Simulation summary

HSE06 gives CePtSi [P6₃/mmc] a calculated lowest direct bandgap of 0.361 eV. rVV10 gives CH₃F₂NOS [P1̄] (at 0.5 gigapascals) a calculated lowest direct bandgap of 4.494 eV. M11 predicts that BaCaCdSb₂ [Cmc2₁] ([100] axis strained uniaxially by +1%) has a calculated lowest direct bandgap of 5.383 eV. evGW0@r2SCAN predicts that CdSe₂Sn [P3m1] has a calculated lowest direct bandgap of 1.322 eV. HSE06+D3(BJ) gives C₁₁H₁₂FIN₄O₃ [P1] (at 1 gigapascals) a calculated lowest direct bandgap of 3.975 eV and a direction-averaged hole mass m_h (harmonic mean) of 2.101 m_0. vdW-DF3-opt1 gives NaRhS2 [R3m] a calculated lowest direct bandgap of 0.848 eV. M11 predicts that hexagonal SrNiO3 [P63/mmc] has a calculated lowest direct bandgap of 8.288 eV. HSE06 gives Ba₂Bi₂O₅ [Ima2] a calculated lowest direct bandgap of 2.471 eV. HSE06 gives Al₄AsGaP₄ [R3m] a calculated lowest direct bandgap of 2.741 eV, a direction-averaged hole mass m_h (harmonic mean) of 0.344 m_0 and a 50th-percentile optical transition energy of 5.594 eV. HSE06 predicts that Cl₄HgK₂ [C2/m] has a calculated lowest direct bandgap of 4.253 eV. r2SCAN predicts that mercury tungstate [C2/c] has a calculated lowest direct bandgap of 2.965 eV. M06-SX predicts that O₁₂Sn₃SrTi₄ [Amm2] ([010] axis strained uniaxially by -0.5%) has a calculated lowest direct bandgap of 2.826 eV. GW (G₀W₀@HSE06) predicts that nitrogen [R3̄c] (at 0.5 gigapascals) (remark: doubtful: the pseudopotential, basis or grid may have caused an error) has a calculated lowest direct bandgap of 13.65 eV. When N2 (Pa-3) is measured, the optical gap is 8.5 eV (film, 6 K, VUV absorption). HSE06 gives thallium astatide [Fm3̄m] a calculated lowest direct bandgap of 2.285 eV, a direction-averaged hole mass m_h (harmonic mean) of 0.344 m_0, a VRH shear modulus G of 5.88 GPa, a VRH Young's modulus of 15.41 GPa, an elastic stiffness coefficient c11 of 32.82 GPa and an elastic stiffness coefficient c12 of 3.84 GPa. r2SCAN gives SnO2 [Fd-3m] (-2.4% uniaxial strain along [110]) a calculated lowest direct bandgap of 2.580 eV. In the lab, unstrained SnO2 (rutile, P42/mnm) shows a band gap of 3.7 eV (0 K). PBEsol gives AlMgScTe₄ [I4̄] a calculated lowest direct bandgap of 1.740 eV.